Simulation summary

crystal; space group; method; remark; volume [Å³ per atom]; expt.
SnGePb3Si3; Cm; SCAN; -; 29.4; -
ZnSnPSb; Cc; rMS-RPBEl; -; 27.2; -
WCuAl; P3₁12; r2SCAN+SOC; -; 14.2; -
Lu3Sc3Al2N; Fmm2; r2SCAN+SOC; -; 20.7; -
BaSr₂Fe₂O₆; I4/mmm; rigid-ion Morse (force field); not the ground state; 14.7; -
AlGa3Sb4O16; C2; PBEsol; -; 10.6; -
Tl₄Ga₄S₆TeSe; Cm; PBEsol; -; 23.5; -
La₆Co₂Ni; P-31m; PBEsol; -; 29.3; -
Ta3V2C5; C2/m; PET-OMAD-S (machine-learned potential); -; 10.2; -
Th₄N₂Bi₂SO; C222; r2SCAN; -; 23.5; -
TaRh₃; R-3m; SOGGA; -; 14.1; TaRh3 (Pm-3m): volume 14.38 Å³/atom (diffraction)
In₂GaAlS₆; C2/c; PBEsol; -; 22.5; -